We ran WC on Ta5W4Mo (space group P4/mmm) (+1.5% uniaxial strain along [110]) and found that its average DOS within approximately ±0.2 eV of the Fermi level is 0.689 states/eV per atom.
We ran rVV10 on F (space group #166) (P = 8 GPa) (remark: doubtful: two programs disagree under rVV10) and found that its harmonic average of the effective mass of holes over crystal directions is 2.220 m0.
When CuC2N3 (space group Cmcm) (+3.6% shear strain between [001] and [100]) is calculated with PBEsol+D3, the computed band gap is 1.8 eV.
In experiments on unstrained Ca3WO6 (P21/c), the volume is 12.91 Å³/atom (diffraction). We ran DFT-PBEsol on Ca3WO6 (space group #14) (biaxially strained by +0.5% in the (100) plane) and found that its mean atomic volume is 13 Å3/atom.
When FrCrTe2 (space group R-3m) (on the lattice of FrCrSe2) is calculated with DFT-HSE06, the incompressibility is 82 GPa.
We ran mBEEF on Mn3Cu (space group #59) (under uniaxial strain of -2.25% in the [001] direction) (remark: doubtful) and found that its total magnetic moment per atom is 0.8 Bohr magnetons per atom.
We ran MACE-MPA-0+D3(BJ) (machine-learned potential) on BaHfP2O8 (space group #164) and found that its mean atomic volume is 15 Å3/atom.
We ran HISS on FeCo4Cu8 (space group #12) (P = 8 GPa) and found that its computed band gap is 0.0 eV.